We ran HSEsol on the (100) surface of Zn2SnGeAs4 (I-4) (11.5 Å film) and found that its electron affinity is 4.55 eV.
When zinc substituting for lithium in K₂LiSb (Cmcm, #63) (1 in 8) is calculated with PBEsol (remark: doubtful), the net spin moment of the cell is 0.500 μB and the largest spin moment on one atom is 0.036 μB.
We ran PET-OMAD-S (machine-learned potential) on the (010) surface of Nb2Te3 (P21/m) (7.2 Å film) and found that its surface energy is 0.77 J/m2.
We ran rVV10 on Sn2ZrF8 (C2/m) and found that its theoretical band gap is 3.73 eV.
When a neutral vacancy on the platinum sublattice (4-fold site) in Ba₂Pt₃PdGe₄ (P-4m2, #115) (30-atom cell) is calculated with r2SCAN, the density of states within about 0.4 eV of the Fermi level is 0.517 states/eV per atom.
We ran r2SCAN+D3(BJ) on iodine substituting for tellurium in Nb₃Te₂ (I4/mmm, #139) (1 in 10) and found that its lattice constant a is 3.497 Å, its lattice constant c is 18.27 Å, its mean distance from the doped site to its 5 nearest neighbours is 2.951 Å and its change in volume per atom is 0.548 %.
When ScBr₂I (C2/m, #12) is calculated with r2SCAN+D3(BJ), the formation energy is -2.03 eV/atom.
When LuCuO2 (P63/mmc) is calculated with r2SCAN, the theoretical widest gap near the Fermi level is 2.759 eV and the theoretical gap between filled and empty levels is 2.759 eV.
We ran HSE06 on platinum substituting for iridium in W₂Ru₅Ir (I4/mmm, #139) (1 in 4) and found that its density of states within about 0.4 eV of the Fermi level is 0.582 states/eV per atom.
When SrPtAuSn₂ (P4/nmm, #129) is calculated with PET-OMAD-S (machine-learned potential), the formation energy is -0.71 eV/atom.
We ran PBEsol on SrAu₂SnSe₄ (I222, #23) and found that its hole mass (harmonic mean over directions) is 0.444 m_e.
We ran BEEF-vdW on the (100) surface of FrLiMgTe₂ (I-4m2, #119) (11.5 Å film) (remark: doubtful: the cells may differ in a second way, such as a distortion that only some of them made, so their differences needn't come from the stated change) and found that its ionization energy is 4.64 eV.
We ran HSE06 on NdOBr (P4/nmm) and found that its net magnetic moment is 1.00 μB/atom.
We ran HSE06 on a neutral antimony-on-arsenic antisite in ordered In₀.₅Ga₀.₅As₀.₅Sb₀.₅ (Pmn2₁, #31) (32-atom cell, from the pure elements) (remark: doubtful: it includes the strain energy of another functional's geometry) and found that its formation energy is 0.29 eV.
We ran MVS on a neutral tantalum-on-tungsten antisite (next to 4 Ta, 1 V and 9 W) in TaVW₄ (P4/mmm, #123) (24-atom cell) and found that its density of states within about 0.4 eV of the Fermi level is 0.580 states/eV per atom.
We ran DSH on titanium substituting for vanadium in ScVO₄ (scandium vanadate) (Cmcm, #63) (1 in 6) and found that its theoretical widest gap near the Fermi level is 3.697 eV, its theoretical gap between filled and empty levels is 1.256 eV, its net spin moment of the cell is 1 μB and its largest spin moment on one atom is 0.463 μB. In the lab, undoped ScVO4 (I41/amd) shows an optical gap of 3.49 eV (77 K, lowest band of the luminescence excitation spectrum).